Simulation summary

DFT-r2SCAN run on W3Ag [Pm-3m] finished: formation enthalpy = 0.6 eV per atom
DFT-r2SCAN run on FePt [Pm-3m] (remark: not the ground state; without LO-TO splitting) finished: highest Γ-point phonon frequency = 167 cm⁻¹
DFT-PBE run on ordered Ga1.5Al0.5S3 [Cm] (remark: doubtful) finished: hole conductivity effective mass (directional harmonic mean) = 0.886 m_0
DFT-PBEsol run on K2RuCl3Br3 [R3m] finished: density of states within about 0.2 eV of the Fermi energy = 0.637 states/eV per atom, spin polarization around the Fermi energy = -99.93 %, max. atomic spin moment ms = 1.394 μB
DFT-PBEsol run on LiLa2TaO6 [P21/c], +2% biaxial strain in the (001) plane finished: cell parameter a = 5.696 Å, cell length b = 5.874 Å, unit-cell parameter c = 9.597 Å, density = 7.182 g/cm³, average nearest-neighbour interatomic distance = 2.082 Å, shortest O nearest-neighbour distance = 1.988 Å [experiment: LiLa2TaO6 (P21/c): a = 5.621, b = 5.776 Å (powder X-ray diffraction, on the paper's own axes)]
BLYP run on Cs2CdS2O6 [R-3m] finished: formation enthalpy = -1.6 eV per atom
PET-MAD-S 1.6 (machine-learned potential) run on SnGe11 [P3m1] finished: volume = 24 A^3/atom
DFT-PBE run on Zr2NbSiO8 [Cmmm] finished: volume = 11 A^3/atom
DFT-HSE06 run on Sc3Zn2CdGa3O12 [Cm], -3% uniaxial strain along [010], other dimensions held finished: computed smallest direct gap = 3.990 eV
AM05 run on L12 AuCu3 [Pm-3m], +1% uniaxial strain along [001] finished: computed band gap = 0.0 eV [experiment: unstrained AuCu3 (Pm-3m): band gap = 0 eV (a metal, no gap)]
PW91 run on rhombohedral BaTiO3 [R3m] finished: effective mass of electrons = 0.96 m_0 [experiment: BaTiO3 (P4mm): electron mass = 6.5 m_e]
PET-OMat-S (machine-learned potential) run on HfTaNb2N4 [Pmm2] finished: Hill-averaged shear modulus GH = 161.4 GPa, VRH-averaged elastic modulus E = 413.5 GPa, Poisson's ratio νH in the Hill approximation = 0.281, aggregate compressional wave velocity VP = 6.848 km s⁻¹, polycrystalline transverse sound velocity = 3.779 km s⁻¹, θD from the mean sound velocity = 563.0 K
PET-OMAD-S (machine-learned potential) run on InGaAlN3 [Cc], +1.2% biaxial strain in the (100) plane finished: volume = 12 A^3/atom
DFT-PBE run on ZrTiTa2Ir4Si4 [Pm], -3% biaxial strain in the (001) plane, other dimensions held finished: density of states within about 0.4 eV of the Fermi energy = 0.484 states/eV per atom, elastic strain energy = 48.79 meV per atom, half-trace of the in-plane stress tensor (compression negative) = -18.29 GPa
PET-MAD-S 1.6 (machine-learned potential) run on rock-salt VC [Fm-3m], +0.8% biaxial strain in the (001) plane finished: minimum optical phonon frequency ω_min at the Γ point (imaginary modes negative) = 480.6 cm⁻¹
DFT-PBEsol run on SnSiGe8C2 [Cm], +0.8% biaxial strain in the (010) plane finished: d_max from Si to its first coordination shell = 1.896 Å, strain perpendicular to the (010) plane = -0.455 %